Computed values

compound	symmetry	case	expt.	functional	remark	result
antifluorite Li2O	-	-	band gap 8.0 eV	HSE06@PBE	-	calculated band gap 6.66 eV
InN4Sc2Y	P4mm, No. 99	-	-	MACE-MPA-0 (machine-learned potential)	-	shear modulus (Hill average) 115.6 GPa; Young's modulus (Hill average) 282.3 GPa; elastic constant C11 358.3 GPa; elastic constant C12 68.39 GPa; elastic constant C13 106.7 GPa; elastic constant C33 248.6 GPa
MgPb2Se2Te	P-3m1, No. 164	+2.4% strain along [0001], no Poisson relaxation	-	PBEsol	-	hole mass (harmonic mean over directions) 0.232 m_e; energy relative to the unstrained cell 3.856 meV/atom; uniaxial stress, positive in tension 1.898 GPa
CdMg3Te4	Cm, No. 8	-	-	PBE+D3(BJ)	-	mean electron mass 0.15 electron masses
Bi3Se4	R-3m, No. 166	+1.6% strain applied along the [1-100] axis	unstrained Bi3Se4 (R-3m): volume 29.67 Å³/atom (diffraction)	LDA	-	volume 27.4 Å³ per atom
C2NbTa	Pmm2, No. 25	-	-	PET-OMAD-S (machine-learned potential)	-	lowest optical phonon at the zone centre (negative if imaginary) 114.0 cm⁻¹
InBNSb	P3m1	-	-	PBEsol	without LO-TO splitting	top optical phonon 852 cm⁻¹
CuSb2Si	P4/mmm, No. 123	pressurized to 2 GPa	-	PBEsol	-	volume 19.0 Å³ per atom
Ga3InS2Se2	P3m1, No. 156	+3% strain applied along the [1-100] axis	-	LDA	-	volume 23.4 Å³ per atom
AgInTi2	P4mm, No. 99	-	-	PET-OMat-S (machine-learned potential)	-	lowest optical phonon at the zone centre (negative if imaginary) 110.3 cm⁻¹
AsBrCaCd	Pmm2, No. 25	-	-	PET-OMAD-S (machine-learned potential)	-	energy of formation -0.86 eV per atom
Mo2N3Ta	P-6m2, No. 187	-	-	PET-OMat-S (machine-learned potential)	-	energy of formation -0.64 eV per atom
B1 AsGa	-	-	AsGa (zincblende, F-43m): density 5.32 g/cm³ (300 K)	PBEsol	-	density 6.431 g/cm³; mean distance to the nearest neighbour 2.653 Å; lattice constant a 5.306 Å; shortest distance from Ga to another atom 2.653 Å
AlAs4B2In	R3m, No. 160	-	-	PBE	doubtful: the result may have an error that comes from the set-up or the analysis	mean distance from the As site to its first shell of neighbours 2.297 Å
InBSb2	R3m	-	-	PBE	-	density of states within about 0.2 eV of the Fermi level 0.211 states/eV per atom; mean Fermi velocity 4.583 10⁵ m/s
Mn12P7Sc2	P-6, No. 174	-	-	PBE	-	largest spin moment on one atom 2.410 μB